Calculated properties

compound & symmetry & system & theory & remark & result & expt. \\
\hline
TiIrO4 & P21/c & (010) surface, 7.3 Å film & GGA-PBE & - & vacuum work function 6.08 eV & - \\
tetragonal TiMoN(1 1 0) surface & I4$_{1}$md & 7.4 Å thick film & PET-MAD-S 1.6 (machine-learned potential) & - & E$_{surf}$ 3.21 J m⁻² & - \\
monoclinic Hf$_{4}$TiSe$_{10}$ & C2/m & - & PET-MAD-S 1.6+D3(BJ) (machine-learned potential) & - & bulk modulus B 37 GPa & - \\
monoclinic Cd$_{3}$Zn$_{3}$Se$_{3}$TeS$_{2}$ & Cm & - & Stillinger-Weber (force field) & - & average volume per atom 25.0 Å³ per atom & - \\
beta-InSe & - & nanosheet, 1 ML & PBE+D3(BJ) & - & E$_{vac}$ − E$_{VBM}$ 5.99 eV & - \\
tetragonal CaHf2MgP4 & P4/mmm, no. 123 & neutral calcium-on-hafnium antisite, 64-atom cell, from the pure elements & LDA & doubtful: it includes the strain energy of another functional's geometry & defect formation energy 0.43 eV & - \\
monoclinic In$_{3}$AlN$_{4}$ & Pm & - & WC & - & calculated width of the largest electronic gap close to E$_{F}$ 0.324 eV; calculated energy gap between occupied and unoccupied states 0.324 eV & - \\
tetragonal Pb$_{2}$SSe(1 0 0) surface & P4/nmm & 6.4 Å thick film & TPSS & - & E$_{vac}$ − E$_{VBM}$ 4.53 eV & - \\
HfZr2TiN4 & Pmm2 & neutral N vacancy (site 2 of 4), 32-atom cell & r²SCAN & - & mean radial shift ⟨Δr⟩ of the defect's first neighbours (negative if inward) 0.029 Å; max. displacement of host atoms 0.073 Å & - \\
GaBi$_{2}$SbTe$_{6}$ & - & nanosheet & GGA-PBE & - & mean distance to the closest neighbouring atom 2.956 Å; height difference Δz between the highest and lowest atoms 7.594 Å; length of lattice vector a 4.277 Å; unit cell dimension b 7.493 Å; mean Bi–neighbor distance (6 nearest neighbors) 3.175 Å; mean Ga–neighbor distance (6 nearest neighbors) 3.008 Å & - \\
tetragonal MoFePt$_{2}$ & P4/mmm & - & GGA-PBE & - & magnetic moment per atom 0.84 μB per atom & - \\
rhombohedral MgCdSe$_{2}$(11$\bar{2}$0) surface & R3m & 4.3 Å thick film & GGA-PBE & - & calculated E$_{g}$^dir 2.436 eV & - \\
tetragonal PdNiGaAl(1 1 0) surface & P4mm & 6.2 Å thick film & PET-OMat-S (machine-learned potential) & - & E$_{surf}$ 1.10 J m⁻² & - \\
trigonal WSSe & P$\bar{3}$m1 & nanosheet, 1 ML & PBE+D3(BJ) & - & energy of cleavage 0.57 J m⁻² & - \\
In5P3As2 & I-4m2 & - & r²SCAN & - & calculated E$_{g}$^dir 0.685 eV & In5P3As2 (alloy, F-43m): band gap 0.93 eV (film, 4 K, photoluminescence) \\
orthorhombic CoGe2RuV2(100) surface & Pmn21, no. 31 & 3.8 Å film & LDA & - & electronic DOS in a window of about ±0.2 eV centered on the Fermi energy 0.946 states/eV per atom & - \\